Simulation summary

| Crystal | Symmetry | System | Functional | Remark | Result | experimental value |
|---|---|---|---|---|---|---|
| cubic cesium germanium iodide | Pm-3m, #221 | - | DFT-PBEsol | without LO-TO splitting | highest optical phonon frequency at Γ 73 cm-1 | - |
| ZrPtSi | Pnma, #62 | +3.6% shear strain between [001] and [010] | DFT-r2SCAN | - | energy relative to the unstrained structure 7.829 meV atom⁻¹; shearing stress (τ) 4.261 GPa | - |
| C38-type manganese aluminum germanide | - | - | DFT-PBEsol | - | density of states N(E) averaged over approximately E_F ± 0.2 eV 0.533 states/eV per atom; spin polarisation near the Fermi level -49.70 %; largest local magnetic moment (spin contribution) 1.735 μB | ordered moment 1.4 μB (powder, for Mn, neutron diffraction) |
| AlB3As4 | Pmm2, #25 | - | r2SCAN+D3(BJ) | - | atomic volume 20.2 Å³/atom | - |
| Cu2FeSnS4 | I-42m | +3% uniaxial strain along [110] | PET-OMat-S (machine-learned potential) | - | energy relative to the unstrained structure 4.224 meV atom⁻¹; longitudinal stress in uniaxial tension (+) or compression (−) 2.150 GPa | - |
| GeSSe | P3m1, #156 | - | PBE+D3(BJ) | - | atomic volume 20.8 Å³/atom | - |
| V3InN4 | Pm-3m | - | MACE-MPA-0 (machine-learned potential) | not the ground state | K_0 221 GPa | - |
| WCo3PtPd3 | P-4m2, #115 | - | EAM (force field) | - | K_0 224 GPa | - |
| In2Al4N5P | P3m1, #156 | - | rev-vdW-DF2 | - | calculated bandgap energy 0.00 eV | - |
| HfWO5 | Cc | - | vdW-DF | - | average electron effective mass 2.34 m0 | - |
| Zn6HgTe7 | R3m, #160 | - | PET-OMAD-S (machine-learned potential) | - | elastic tensor component C44 17.88 GPa; Voigt-Reuss-Hill Poisson ratio ν_VRH 0.312; polycrystalline longitudinal sound velocity 3.487 km s⁻¹; polycrystalline transverse sound velocity 1.824 km s⁻¹; Debye temperature from elastic constants 197.9 K | - |
| manganese(II) bromide | C2/m, #12 | at 4.5 GPa | WC | - | magnetic moment 0.00 Bohr magnetons per atom | - |